{"compound": "Ag₄AuSn", "space_group": "C2, monoclinic", "method": "LDA", "volume per atom [Å³/atom]": 17.1}
{"compound": "V₂AlC MAX phase", "method": "SOGGA", "volume per atom [Å³/atom]": 11.6}
{"compound": "CrGa₄", "space_group": "Im3̄m, cubic", "method": "SCAN", "volume per atom [Å³/atom]": 17.4}
{"compound": "SrRhAs", "space_group": "P6₃/mmc, hexagonal", "method": "GAM", "volume per atom [Å³/atom]": 24.2}
{"compound": "Al₂B₃N₅", "space_group": "Imm2, orthorhombic", "system": "P = 9 GPa", "method": "r2SCAN", "volume per atom [Å³/atom]": 7.4}
{"compound": "ceria (CeO₂)", "space_group": "Fm3̄m, cubic", "system": "+1% equibiaxial strain in (001)", "method": "PET-OMat-S+D3(BJ) (machine-learned potential)", "volume per atom [Å³/atom]": 13.5, "measured": "unstrained CeO2 (Fm-3m): volume = 13.18 Å³/atom (298 K, diffraction)"}
{"compound": "Pt2Mo-type VNi₂", "space_group": "Immm, orthorhombic", "system": "-0.8% equibiaxial strain in (010)", "method": "MACE-MPA-0 (machine-learned potential)", "volume per atom [Å³/atom]": 11.5, "measured": "unstrained VNi2 (Immm): volume = 11.57 Å³/atom (diffraction)"}
{"compound": "RbCs2Bi", "space_group": "Fm-3m", "method": "r²SCAN+D3(BJ)", "volume per atom [Å³/atom]": 49.1}
{"compound": "cubic perovskite SrFeO₃", "method": "MACE-MPA-0 (machine-learned potential)", "volume per atom [Å³/atom]": 12.1}
{"compound": "Cu₂Sb", "space_group": "Fm3̄m, cubic", "method": "SevenNet-l3i5 (machine-learned potential)", "volume per atom [Å³/atom]": 18.6, "measured": "Cu2Sb (P4/nmm): volume = 16.28 Å³/atom (diffraction)"}
{"compound": "Nb₂Cr", "space_group": "I4/mcm, tetragonal", "method": "MACE-MPA-0 (machine-learned potential)", "volume per atom [Å³/atom]": 16.5}
{"compound": "ZnLiVO₄", "space_group": "Cmcm, orthorhombic", "system": "P = 5 GPa", "method": "PBEsol+U", "volume per atom [Å³/atom]": 10.4}
{"compound": "Rb₂I₂Br₃Cl", "space_group": "R3m, rhombohedral", "method": "PET-MAD-S 1.6 (machine-learned potential)", "volume per atom [Å³/atom]": 37.2}
{"compound": "Nb₄CuAl", "space_group": "I422, tetragonal", "method": "PBEsol", "volume per atom [Å³/atom]": 16.3}
{"compound": "Ti₄V₂C₃", "space_group": "P31m, trigonal", "method": "PBEsol", "volume per atom [Å³/atom]": 12.0}
{"compound": "CsLiCdSe₂", "space_group": "I4̄m2, tetragonal", "method": "PET-OMat-S (machine-learned potential)", "volume per atom [Å³/atom]": 29.7}
{"compound": "WMoTiC₃", "space_group": "P6̄, hexagonal", "method": "r2SCAN", "volume per atom [Å³/atom]": 10.5}
{"compound": "La2Ni8SiGe", "space_group": "Immm", "method": "r2SCAN", "volume per atom [Å³/atom]": 14.3}
{"compound": "ordered Zr₀.₅Ti₀.₅Si₂", "space_group": "Amm2, orthorhombic", "method": "r2SCAN", "volume per atom [Å³/atom]": 15.5}
{"compound": "Ni₃Bi", "space_group": "Fmmm, orthorhombic", "method": "PBEsol", "volume per atom [Å³/atom]": 13.4}
{"compound": "CaGeF₆", "space_group": "Fm3̄m, cubic", "method": "r2SCAN", "remark": "doubtful: two programs disagree under PBEsol", "volume per atom [Å³/atom]": 16.5}
{"compound": "bismuthinite (Bi₂S₃)", "space_group": "Pnma, orthorhombic", "system": "uniaxial strain ε = -1.6% along [001]", "method": "r²SCAN+D3(BJ)-ATM", "volume per atom [Å³/atom]": 25.0, "measured": "unstrained Bi2S3 (Pnma): volume = 25.11 Å³/atom (diffraction)"}
{"compound": "CoIr₇", "space_group": "Fm3̄m, cubic", "method": "r2SCAN", "volume per atom [Å³/atom]": 13.9}
{"compound": "BaCa₂O₃", "space_group": "Immm, orthorhombic", "method": "PBEsol", "volume per atom [Å³/atom]": 16.5}